DFT results

SevenNet-0 (machine-learned potential) run on YNa2S2F (Cmmm, orthorhombic) finished: formation enthalpy = -1.97 eV atom⁻¹
PBEsol run on Li2CdSiSe4 (I-4), +1.2% biaxial strain in the (001) plane finished: average electron effective mass = 0.25 m0
PBE run on ordered CoGe0.25Si0.75 (P21, monoclinic), +1.5% uniaxial strain along [001] finished: near-Fermi-level density of states (DOS, window half-width ≈ 0.4 eV) = 0.386 states/eV per atom
PBE+D3(BJ) run on ordered GaP0.2As0.8 (R3m, rhombohedral) finished: average electron effective mass = 0.04 m0
LDA run on Cr4TiVC4 (C2/m) (remark: doubtful: it includes the strain energy of another functional's geometry) finished: formation enthalpy = -0.28 eV atom⁻¹
PBEsol+D3(BJ) run on Ga2TeSe, sheet (remark: doubtful) finished: conduction band minimum below the vacuum level = 3.78 eV
PBE run on Al2Ni (Immm, orthorhombic) (remark: without LO-TO splitting) finished: highest optical phonon frequency at Γ = 440 1/cm
PBE run on Sc2BiLuO6 (R32, rhombohedral) finished: average electron effective mass = 0.56 m0
LAK run on Na2MoO4 (Fd-3m), -1% uniaxial strain along [001] finished: volume = 13.1 Å³ per atom; vs measured: unstrained Na2MoO4 (Fd-3m): volume = 13.50 Å³/atom (298 K, diffraction)
MACE-MPA-0 (machine-learned potential) run on Rh2BaGe2 (I4/mmm, tetragonal) finished: volume = 22.0 Å³ per atom
r2SCAN run on HfNiO3 (R3c, rhombohedral) finished: formation enthalpy = -2.78 eV atom⁻¹
PBE run on VTi2CN2 (P-3m1, trigonal) (remark: doubtful) finished: near-Fermi-level density of states (DOS, window half-width ≈ 0.2 eV) = 0.474 states/eV per atom
LDA run on V6BiN2 (P312) finished: crystal density = 7.660 g/cm³, average nearest-neighbor distance = 2.060 angstrom, length of lattice vector a = 5.513 angstrom, c lattice constant = 4.469 angstrom, average nearest-neighbor distance at the 6-coordinate Bi site = 2.592 angstrom
HSE06@PBE run on HfSnO2S (P4/mmm, tetragonal), at 2 GPa finished: calculated band gap = 1.21 eV
HSE03 run on Ti2PbBaO6 (P4mm, tetragonal) finished: calculated smallest direct gap = 3.458 eV
MACE-MPA-0+D3(BJ) (machine-learned potential) run on wurtzite BeS finished: formation enthalpy = -1.14 eV atom⁻¹; vs measured: BeS (zincblende, F-43m): formation enthalpy = -56 kcal/mol (298.15 K, solution calorimetry)
HSE06 run on MgTe (F-43m, cubic) finished: calculated band gap = 3.09 eV; vs measured: band gap = 3.6 eV
PBEsol run on Co3Cu (P-6m2, hexagonal), at 20 GPa finished: near-Fermi-level density of states (DOS, window half-width ≈ 0.4 eV) = 0.984 states/eV per atom, maximum local spin moment = 1.469 μB
PBE run on CoTiGe (P-62m, hexagonal) finished: net spin moment = 0.08 μB per atom
HSE06@PBE run on AlYO3 (R-3c, rhombohedral) finished: calculated band gap = 7.05 eV
r²SCAN+D3(BJ) run on Ca2SbTaO6 (I4/m, tetragonal) finished: volume = 13.5 Å³ per atom
LDA (VWN) run on Ru3Ta (Pm-3m, cubic), +0.5% uniaxial strain along [110] finished: near-Fermi-level density of states (DOS, window half-width ≈ 0.2 eV) = 1.132 states/eV per atom, Fermi-surface average of vF = 4.772 10⁵ m/s
PET-OMAD-S (machine-learned potential) run on Li2O (Fm-3m) finished: volume = 8.0 Å³ per atom; vs measured: volume = 8.26 Å³/atom (diffraction)
HSE06@PBE run on Ir2MgO4 (Fd-3m, cubic) finished: calculated smallest direct gap = 2.749 eV
r2SCAN run on NiV3Li3O8 (C2, monoclinic) finished: maximum local spin moment = 1.660 μB
PBE run on BiSbGa2Te6, sheet, +3% biaxial strain in its plane finished: average nearest-neighbor distance = 2.732 angstrom, geometric thickness (center to center of the outermost atoms) = 8.576 angstrom, shortest Bi–X distance (X in the first shell) = 3.001 angstrom, longest center-to-vertex distance in the Bi coordination polyhedron = 3.390 angstrom
PBE run on SnTl2Cl6 (Fm-3m, cubic), -0.8% biaxial strain in the (110) plane finished: average electron effective mass = 0.54 m0
SevenNet-l3i5 (machine-learned potential) run on GaAl2B2N5 (Cm), -2% uniaxial strain along [001] finished: volume = 8.8 Å³ per atom
PBE run on SrBaF2Cl2 (Imma, orthorhombic), +0.5% uniaxial strain along [010] finished: hole effective mass (harmonic mean over directions) = 1.505 m0, energy difference ΔE with respect to the unstrained lattice = 0.051 meV per atom, uniaxial stress (+ tensile, − compressive) = 0.242 GPa
PBE run on rhombohedral perovskite TiHgO3 (R-3c, rhombohedral), +2% uniaxial strain along [1-100], other dimensions held finished: average electron effective mass = 0.43 m0
PBE run on CrTiSi4 (P2, monoclinic) finished: formation enthalpy = -0.42 eV atom⁻¹
rev-vdW-DF2 run on PbSiAsSb (R3m, rhombohedral) finished: wavenumber of the lowest-lying optical phonon at the Brillouin zone centre (negative if imaginary) = 37.49 1/cm